Simulation summary

AgIn2AsS2 (No. 119); PET-MAD-S 1.6+D3(BJ) (machine-learned potential); lowest optical phonon at the zone centre (negative if imaginary) 31.89 cm⁻¹
In2CN2O2 (No. 194); evGW@r2SCAN; theoretical band gap 3.71 eV
TiPtSi (No. 189); DFT (PBEsol); lowest optical phonon at the zone centre (negative if imaginary) 72.64 cm⁻¹
manganese aluminum germanide (MnAlGe) (No. 59), up-down-up-down spin configuration; DFT (PBEsol); magnetic moment 0.00 μB per atom; vs experiment: MnAlGe (P4/nmm): net moment = 0.567 μB/atom (extrapolated to 0 K, by magnetisation measurements, on a single crystal)
NbCu3Al (No. 63), uniaxial [001] strain of -0.75%; r2SCAN+SOC; density of states within about 0.2 eV of the Fermi level 0.442 states/eV per atom
PdAgZnTl (F-43m); optB88-vdW; volume 18.6 Å³ per atom
YbH4As2 (No. 141); SCAN (remark: 4f levels left out); theoretical smallest direct gap 2.126 eV
Hf2Ti2IrCu (No. 123), (001) in-plane biaxial strain of -3.6%, no out-of-plane cell relaxation; PET-OMat-S (machine-learned potential); energy relative to the unstrained cell 46.17 meV/atom; mean in-plane stress, positive in tension -13.07 GPa
In3Al2PSb4 (No. 5), (001)-plane biaxial strain: -1.5%; GW (G₀W₀@r2SCAN); theoretical smallest direct gap 1.388 eV
K2RbAsF6 (Fm-3m); DFT (PBEsol); volume 19.8 Å³ per atom
TiInBr6 (No. 148); DFT (PBEsol); bulk modulus 24 GPa
Ag2Mo2O7 (P-1), +2% biaxial strain in the (100) plane; GW (G₀W₀@r2SCAN); theoretical smallest direct gap 3.717 eV; vs experiment: unstrained Ag2Mo2O7 (P-1): smallest direct gap = 2.71 eV (diffuse reflectance)
BaLaTi2O5 (No. 123); PBEsol+DMFT; largest lasting moment of a d shell in the paramagnet 0.190 μB; largest instantaneous moment of a d shell 1.336 μB; mass enhancement of the quasiparticles 1.339
AgAlTe2 (I-42d); PET-OMat-S (machine-learned potential); shear modulus (Hill average) 16.20 GPa; Young's modulus (Hill average) 43.08 GPa; elastic constant C11 57.16 GPa; elastic constant C12 36.35 GPa; elastic constant C13 35.16 GPa; elastic constant C33 52.85 GPa
C9H11NS3 (No. 1); rVV10 (remark: doubtful); electron effective mass 2.75 electron masses
Ir2AuCu21 (P2/m); r2SCAN meta-GGA; volume 12.0 Å³ per atom
AuInSn (C2/m); r2SCAN meta-GGA; density of states within about 0.2 eV of the Fermi level 0.416 states/eV per atom
ScNi2Zn (No. 123), using the TiNi2Zn cell parameters; DFT-LDA; elastic constant C13 192.9 GPa; elastic constant C33 267.2 GPa; elastic constant C44 93.25 GPa; Poisson's ratio (Hill average) 0.379
CaSiP2O8 (No. 15), uniaxial [001] strain of -2.4%; r2SCAN meta-GGA; longest distance from P to its first shell of neighbours 1.553 Å; mean transverse strain 0.443 %
Sc5Rh4Cu (No. 123); SevenNet-0 (machine-learned potential); formation energy -0.91 eV per atom
nitrogen (N) (No. 167), pressure: 2 GPa; PET-MAD-S 1.6+D3(BJ) (machine-learned potential); volume 16.3 Å³ per atom
LaPdP (No. 194); DFT (PBEsol); bulk modulus 114 GPa
H2Ca2O3 (No. 164), uniaxial [11-20] strain of -0.8%; ωB97X; onset of strong absorption (10 per μm) 11.20 eV; reflectance at 589 nm 4.076 %; refractive index at 589 nm 1.506; extinction coefficient at 589 nm 0.000; refractive index at 193 nm 1.570; extinction coefficient at 193 nm 0.000
NbW3Se6Te2 (No. 187), uniaxial [1-100] strain of -1.6%; HSE06+D3(BJ); theoretical band gap 0.00 eV